Calculated properties

Ba16Hf3O48SiTi12 (space group I4mm, tetragonal); HSEsol; heat of formation -3.35 eV/atom
Re (space group Fm-3m); r2SCAN; crystal density 20.96 g cm⁻³; decomposition energy (negative if stable) 61 meV/atom; crystal binding energy relative to isolated atoms 7.48 eV/atom; density of states at the Fermi level 0.77 per eV per atom; vs observed: Re (P63/mmc): cohesive energy = 187 kcal/mol (300 K, heat of atomization); Re (hcp, P63/mmc): density = 21.02 g/cm³ (293 K)
CaFe2O12Si4 (space group C2, monoclinic); r²SCAN+U; maximum magnetic moment on an individual atom 4.06 Bohr magnetons; saturation magnetisation μ_0M_s 0.00 T; energy advantage of parallel spin alignment over the best alternative arrangement -8 meV per magnetic atom
ordered CdSnSb1.5As0.5 (space group C2, monoclinic); r2SCAN; heat of formation -0.11 eV/atom
CaMg2Rh (space group Pnma); r2SCAN; average volume per atom 21.8 Å³ per atom
CaWF6 (space group R-3); r2SCAN (remark: the magnetic order is undecided); maximum magnetic moment on an individual atom 0.94 Bohr magnetons; saturation magnetisation μ_0M_s 0.17 T; energy advantage of parallel spin alignment over the best alternative arrangement 0.0 meV per magnetic atom
BiNa2Sn (space group P4/mmm, tetragonal), (100)-oriented surface; r²SCAN+rVV10; surface energy 0.31 J/m^2
Ca4O9Ta2 (space group P-3c1, trigonal), (0001)-oriented surface; r2SCAN; ionisation potential from a semi-local functional 3.89 eV; semilocal EA -1.20 eV
Cu4GeP8 (space group I41/a); r²SCAN+rVV10; bulk modulus K 99 GPa
CoAlSi (space group P21/m); RPA on RPBE's orbitals, for r²SCAN's lowest face; surface energy in the random phase approximation 1.41 J/m^2
SbScZr2 (space group P42/mmc, tetragonal), (210)-oriented surface; r2SCAN; WF 3.61 eV
MnO7P2Sr (space group P21/c, monoclinic); r²SCAN+U; average volume per atom 13.2 Å³ per atom
Sr3CaV12O32 (space group C2/m); r²SCAN+U (remark: the magnetic order is undecided); total magnetic moment per atom 0.08 μ_B/atom
Cd2HgTe3 (space group P3m1, trigonal); r²SCAN+rVV10; calculated smallest direct band-gap energy Eg,dir 0.42 eV
O5Te2 (space group P21, monoclinic); r²SCAN+rVV10; crystal density 5.76 g cm⁻³; decomposition energy (negative if stable) 1 meV/atom; crystal binding energy relative to isolated atoms 3.82 eV/atom; vs observed: density = 5.69 g/cm³
weberite-type Ag2CrF7Ni (space group Imma, orthorhombic); r²SCAN+U; Wulff-shape surface energy Σγ_hkl A_hkl/ΣA_hkl 0.64 J/m^2; relative area of the most exposed facet family in the Wulff construction 61 %; equilibrium crystal shape (ECS) flatness 1.11; Wulff shape elongation 1.24; formation energy E_f of 5 nm NPs -2.117 eV/atom
AlGeTc (space group I4/mmm, tetragonal); HSE06; calculated energy gap 0.00 eV
MoCoP2 (space group P63/mmc), (10-13) surface, no spin; PBEsol; surface energy 2.01 J/m^2
PrRh2Zn4 (space group P42/mnm), (100) surface; r2SCAN; WF 3.36 eV
Bi4Ho3Pd8 (space group Fm-3m, cubic); r2SCAN; formation energy E_f of the most favorable swap defect between two different elements 0.30 eV
CaO6SnTi2 (space group Amm2, orthorhombic); r2SCAN; calculated smallest direct band-gap energy Eg,dir 1.95 eV
PbW17Se36 (space group P-6m2); r²SCAN+rVV10; bulk modulus K 49 GPa
barylite-1O (BaBe2O7Si2); r2SCAN; average volume per atom 11.2 Å³ per atom; vs observed: volume = 11.16 Å³/atom (293 K, diffraction)
CCdN2 (space group R-3m, rhombohedral); r²SCAN+rVV10; average volume per atom 13.0 Å³ per atom; vs observed: volume = 13.10 Å³/atom (diffraction)
cubic pyrochlore Ge2O7Y2; r²SCAN+rVV10; calculated energy gap 4.18 eV
K2O9Ti4 (space group C2/m, monoclinic); HSE06 (on a learned potential's structures, which DFT didn't relax again where its forces were small, with any size correction from that potential's own relaxations, and in HSE06's lattice); HSE06 migration barrier of interstitial Cu along the lowest-energy path 0.632 eV
HoNiSi (space group Pnma, orthorhombic); r2SCAN; rigidity modulus 68 GPa; Young's modulus of elasticity 172 GPa
Al4O11Y4 (space group P1, triclinic); r2SCAN; rigidity modulus 114 GPa; Young's modulus of elasticity 283 GPa
NaSrFeF6 (space group P212121), (112) surface; r²SCAN+U; surface energy 0.54 J/m^2
C16 NiZr2, (001)-oriented surface, spin polarization neglected; r2SCAN; surface energy 1.96 J/m^2
CaCeH6Re (space group F-43m, cubic); HSE06; average volume per atom 11.0 Å³ per atom
Ge2LiSr2 (space group P4/mbm, tetragonal), (201)-oriented surface; r2SCAN; r²SCAN adsorption energy E_ads of molecularly adsorbed NH3 -0.71 eV